First-principles data

Formula; Space group; Case; Functional; Remark; net spin moment [μB/atom]; observed
VHg2MnF10; P21/c; -; r²SCAN; -; 0.43; -
Ni2CoMn; Pmm2; (001) plane strained biaxially by -4.5%; PBEsol; -; 0.97; -
PdCrOSe; Pm; +3% uniaxial strain parallel to [100]; SCAN; -; 0.00; -
Heusler MnNi2Sb; Fm-3m; -; PBE; -; 0.93; saturation moment per atom = 0.805 μB (low-temperature magnetization)
NaLaMnO4; P4/nmm; -; r²SCAN; -; 0.43; -
CoLaAsO; P4/nmm; 4 GPa; LDA; -; 0.12; CoLaAsO (tetragonal ZrCuSiAs-type layered oxypnictide, P4/nmm) at ambient pressure: saturation moment per atom = 0.07 μB (powder, magnetization)
FeBi; Cmcm; -; rev-vdW-DF2; not the ground state; 0.00; -
La2TiCoO6; Fm-3m; at 8 GPa; r²SCAN; doubtful: the run may have ended in a false, metastable or unconverged electronic or spin state; 0.30; -